Calculated properties

| Formula | Space group | Method | Remark | Volume [Å³ per atom] | lab value |
|---|---|---|---|---|---|
| C4Cl4S3 | No. 2 | LDA | - | 18 | volume = 21.18 Å³/atom (180 K, diffraction) |
| VFe6Ir | No. 123 | PBEsol | doubtful | 12 | - |